Computed values

We ran r²SCAN+rVV10 on B20 FeSi and found that its calculated width of the largest electronic gap close to EF is 0.331 eV and its calculated E_gap (HOMO-LUMO) is 0.331 eV. When it is measured, the band gap is 0.06 eV (B20 cubic chiral, single crystal, electrical resistivity).
When the (1 0 0) face of CuBiO3 in #62 (6.6 Å thick) is calculated with HISS, the ionisation energy is 6.17 eV.
When a (110) thin film of TiMnIrZn (approximately 8 Å thick, with Ta on the outermost Ti sites) is calculated with PBEsol, the net magnetization is 0.54 μB/atom.
When AuCu5Sn5Bi in P1 is calculated with HSE03, the density of states within about 0.4 eV of the Fermi energy is 0.335 states/eV per atom.
When LuLi3Ag2 in #12 is calculated with HSE06, the calculated band-gap energy is 0.00 eV.
When the (0 0 1) face of PdAu2Al6 in #71 (19.0 Å thick) is calculated with LDA (VWN), the density of states within about 0.2 eV of the Fermi energy is 0.414 states/eV per atom.
When neutral P on the S site (site 1 of 3) in γ-Li3PS4 (32 atoms per supercell) is calculated with r2SCAN, the maximum displacement of a host atom from its unrelaxed position is 0.209 Å.
When the (11-20) face of NaLiZnTe2 in #156 (13.3 Å thick) is calculated with optB88-vdW, the electron affinity is 3.55 eV.
We ran HSE06 on Sr4Mg4GaSn3 in #6 (remark: doubtful: it includes the strain energy of another functional's geometry) and found that its E_mix (ref. SrMgSn and SrMgGa, both Pnma) is 4.133 meV per atom.
We ran HISS+SOC on the (0 1 0) face of SrV2O6 in #12 (7.3 Å thick) and found that its ionisation energy is 7.96 eV.
When the (110) surface of SrPdTe in I41md (9.4 Å film) is calculated with HSE06, the calculated band-gap energy is 1.10 eV.
We ran HSE06 on SiSO in #24 (remark: doubtful: the cell and its end members may not have kept one structure) and found that its E_mix (ref. SiS2 and SiO2, both I-42d) is 106.8 meV per atom.
When LaAuGa6 in #123 is calculated with PBEsol, the ΔEf is -0.46 eV atom⁻¹.
We ran MS0 on the (100) surface of In3Ga2Sn2 in C2/m (15.3 Å film) (remark: doubtful) and found that its density of states within about 0.2 eV of the Fermi energy is 0.381 states/eV per atom.
We ran rMS-RPBEl on Ag incorporated on the Ti sublattice in cubic Laves phase TiCr2 (doped with 12.5% silver) and found that its density of states within about 0.4 eV of the Fermi energy is 0.857 states/eV per atom.
When the (110) surface of Mn3Co5Ni2 in P4/mmm (5.2 Å film) is calculated with r2SCAN (remark: not the ground state; doubtful: it includes the strain energy of another functional's geometry), the surface energy σ is 1.50 J m-2.
When the (1 1 0) face of SrAsH in #11 (9.5 Å thick) is calculated with HSE06, the calculated band-gap energy is 1.61 eV.
We ran r²SCAN+rVV10 on As incorporated on the S sublattice in ordered Mg0.5Hg0.5S in #122 (1 of 16 replaced) (remark: doubtful) and found that its net spin magnetisation per cell is 0.105 μB and its maximum site-projected spin moment is 0.039 μB.
We ran OFR2 on a neutral Cu vacancy in Ni2CuIn in I-4m2 (32-atom cell, from the pure elements) (remark: doubtful: it includes the strain energy of another functional's geometry) and found that its E_form is 0.62 eV.
When SrMgNiGa in R3m is calculated with WC, the density of states within about 0.4 eV of the Fermi energy is 0.638 states/eV per atom.
When the (0 1 0) face of LiC2HO2 in #2 (14.1 Å thick) is calculated with HSE06@PBE, the calculated band-gap energy is 4.49 eV.
We ran MACE-MPA-0 (machine-learned potential) on the (0 0 1) face of Zr8Au in #139 (6.3 Å thick) and found that its surface energy σ is 1.46 J m-2.
When a neutral native Cd interstitial in ordered Mg0.5Cd0.5S in #26 (32 atoms per supercell) is calculated with LDA, the calculated E_gap (HOMO-LUMO) is 0.941 eV.
We ran r2SCAN on neutral Pd on the Al site in PtPdAgAl in #99 (32-atom host supercell, chemical potentials taken from the elemental phases) and found that its E_form is 2.19 eV.